r2SCAN meta-GGA run on Ge3Si [P-4m2] (remark: doubtful: it includes the strain energy of another functional's geometry) finished: enthalpy of formation = 0.02 eV atom⁻¹
SevenNet-l3i5 (machine-learned potential) run on orthorhombic tungsten diphosphide finished: enthalpy of formation = -0.41 eV atom⁻¹
LAK run on Pd2AsPBr2 [P21] (remark: doubtful: it includes the strain energy of another functional's geometry) finished: enthalpy of formation = -0.27 eV atom⁻¹
DFT (PBE) run on ordered Si0.5Sn0.5 [Pmma] (remark: doubtful: it includes the strain energy of another functional's geometry) finished: enthalpy of formation = 0.17 eV atom⁻¹
r2SCAN+D3(BJ) run on Pt4SeS7 [P3m1], sheet, 1 layer finished: enthalpy of formation = -0.40 eV atom⁻¹
RPBE run on LaNiSi [I41md] (remark: doubtful: it includes the strain energy of another functional's geometry) finished: enthalpy of formation = -0.72 eV atom⁻¹
DFT (PBEsol) run on NaLi3Sb2Nb2O12 [R3] (remark: doubtful: it includes the strain energy of another functional's geometry) finished: enthalpy of formation = -2.11 eV atom⁻¹
r2SCAN meta-GGA run on GaAlO3 [R3c] (remark: doubtful: it includes the strain energy of another functional's geometry) finished: enthalpy of formation = -2.66 eV atom⁻¹
DFT (PBEsol) run on high-temperature tetragonal niobium oxyphosphate finished: enthalpy of formation = -2.50 eV atom⁻¹
DFT (PBEsol) run on MgSb2O6 [P42/mnm] finished: enthalpy of formation = -1.81 eV atom⁻¹ [observed: formation enthalpy -1733 kJ/mol (at 298 K, from the Gibbs energy and entropy)]
DFT (PBE) run on BaEu3O4 [Pm-3m] finished: enthalpy of formation = -2.65 eV atom⁻¹
DFT (PBEsol) run on orthorhombic Ag3Sn finished: enthalpy of formation = -0.05 eV atom⁻¹ [observed: formation enthalpy -16.7 kJ/mol (ε, 298 K, nominal composition Ag0.744Sn0.256, tin solution calorimetry)]
DFT (PBE) run on ordered TiSi0.5Ge0.5 [P2/m] finished: enthalpy of formation = -0.49 eV atom⁻¹
DFT (PBE) run on CdIn4As4S [R3m] finished: enthalpy of formation = -0.31 eV atom⁻¹
DFT (PBEsol) run on SrCa3O4 [R-3m] finished: enthalpy of formation = -2.99 eV atom⁻¹
r2SCAN+D3(BJ) run on Sn2GeSe6 [C2/m], sheet, 1L finished: enthalpy of formation = -0.26 eV atom⁻¹
optB88-vdW run on Mg2GeSiN4 [Pc] finished: enthalpy of formation = -1.16 eV atom⁻¹
rev-vdW-DF2 run on VHf2NbO8 [I-4] (remark: doubtful: it includes the strain energy of another functional's geometry) finished: enthalpy of formation = -3.13 eV atom⁻¹
vdW-DF-cx run on BiSbSe2Te [C2/m] (remark: doubtful: it includes the strain energy of another functional's geometry) finished: enthalpy of formation = -0.27 eV atom⁻¹
DFT-LDA run on MgCdZn6O8 [Cm] (remark: doubtful: it includes the strain energy of another functional's geometry) finished: enthalpy of formation = -1.69 eV atom⁻¹
MACE-MPA-0 (machine-learned potential) run on IrPd3 [P21/m] finished: enthalpy of formation = 0.10 eV atom⁻¹
DFT (PBE) run on magnesium germanium phosphide (MgGeP2) [I-42d] finished: enthalpy of formation = -0.34 eV atom⁻¹
DFT (PBE) run on ordered Ge0.75Si0.25O2 [Pmmm] finished: enthalpy of formation = -1.84 eV atom⁻¹
revPBE+D3(BJ) run on LiCuS [P63/mmc] (remark: doubtful: it includes the strain energy of another functional's geometry) finished: enthalpy of formation = -0.78 eV atom⁻¹